SnHfO$_3$ in R3m by hybrid DFT (HSE06) -> calculated band gap E$_g$ 3.74 eV
ScTiRe$_4$ in F-43m, with the lattice vectors of ScTiMn$_4$ by r2SCAN+rVV10 -> calculated band gap E$_g$ 0.00 eV
Ca$_2$HgZnTe$_4$ in R3m by evGW0@r2SCAN -> calculated band gap E$_g$ 1.54 eV
RbIn2TlSe4 in P-6m2, -2% biaxial strain in the (10-10) plane by DSH+SOC -> calculated band gap E$_g$ 1.20 eV
NaNbO$_2$ in R3m by DD-RSH-CAM -> calculated band gap E$_g$ 2.49 eV
K2SnGeTe4 in Fmm2 by TPSSh -> calculated band gap E$_g$ 0.88 eV
SrMg$_2$InGa in Fmm2 by DFT (PBEsol) -> calculated band gap E$_g$ 0.00 eV
ZrV2C2 in Immm, on the lattice of TiV2C2 by DFT (r2SCAN) -> calculated band gap E$_g$ 0.00 eV
Fe$_2$CrCSn in P4/mmm, ε_[001] = -1.5%, uniaxial by mBEEF -> calculated band gap E$_g$ 0.00 eV
CaLiLuIn in F-43m by optB86b-vdW -> calculated band gap E$_g$ 0.00 eV
KRbNa2Se2 in P4mm by PBEsol+D3(BJ) -> calculated band gap E$_g$ 1.92 eV
TaNbF$_8$ in Cmmm by r2SCAN+D3(BJ) -> calculated band gap E$_g$ 0.18 eV
Au$_2$ZnIn$_2$Se$_4$S in Cm by DFT (PBEsol) -> calculated band gap E$_g$ 0.00 eV
KLiZnTe$_2$ in Cm by DD-r2SCANH -> calculated band gap E$_g$ 2.25 eV
MgCu$_2$GeTe$_4$ in I-42m, under biaxial strain of +4.5% in the (001) plane, other dimensions fixed by B1WC -> calculated band gap E$_g$ 0.65 eV
CuAl2-type FeGe$_2$ by LAK -> calculated band gap E$_g$ 0.00 eV; vs experiment: band gap = 0 eV (metallic, no gap)
PbSnSSe in R3m by SCAN -> calculated band gap E$_g$ 0.30 eV
rutile SnO$_2$ by hybrid DFT (HSE06) -> calculated band gap E$_g$ 2.79 eV; vs experiment: band gap = 3.47 eV (298 K)
Al$_4$NPAs$_2$ in P-4m2, with the lattice vectors of Ga$_4$NPAs$_2$ by hybrid DFT (HSE06) -> calculated band gap E$_g$ 1.37 eV
Ba2LaTaO6 in R-3, +0.8% uniaxial strain along [1-100] by ωB97X (remark: doubtful: the cells may differ in a second way, such as a distortion that only some of them made, so their differences needn't come from the stated change) -> calculated band gap E$_g$ 10.21 eV
ScInS$_2$ in R3m by r2SCANh -> calculated band gap E$_g$ 1.03 eV
BaSrTe$_2$ in R-3m by hybrid DFT (HSE06) -> calculated band gap E$_g$ 2.35 eV
CaCdSn$_2$O$_6$ in Imm2 by TASK -> calculated band gap E$_g$ 3.12 eV
Al2GaN3 in R3 by DFT (PBEsol) -> calculated band gap E$_g$ 3.28 eV; vs experiment: Al2GaN3 (alloy, P63mc): band gap = 4.87 eV (film, optical transmittance and reflectance)
RuO$_2$ in P4$_2$/mnm, (110)-plane biaxial strain: +3% by hybrid DFT (HSE06) -> calculated band gap E$_g$ 0.00 eV; vs experiment: unstrained RuO2 (rutile, P42/mnm): band gap = 0 eV (metallic, no gap)
Cu$_2$CrInO$_4$ in C2/m by r2SCAN0 (remark: not the ground state) -> calculated band gap E$_g$ 3.17 eV
MoN in P63/mmc, +1% uniaxial strain along [0001], other dimensions held by HSE12s -> calculated band gap E$_g$ 0.00 eV; vs experiment: unstrained MoN (P63mc): band gap = 0 eV (a metal, no gap)
La$_3$RuZn$_2$ in P4/mmm, (001)-plane biaxial strain: -2.4% by DFT (r2SCAN) -> calculated band gap E$_g$ 0.00 eV
BaCa$_2$P$_2$ in P-3m1, uniaxial ε_[11-20] = +3%, ε$_⊥$ = 0 by hybrid DFT (HSE06) -> calculated band gap E$_g$ 2.14 eV
Sr3As2 in P-3m1, on the lattice of Sr3P2 by DFT (LDA) -> calculated band gap E$_g$ 0.38 eV
Sr$_3$AsP in P3m1 by DFT (r2SCAN) (remark: doubtful: it relaxed to a cell whose proportions differ from the given one's by over 8%) -> calculated band gap E$_g$ 1.52 eV
LiIn2AlCl6 in Fm-3m by HSE03 -> calculated band gap E$_g$ 4.05 eV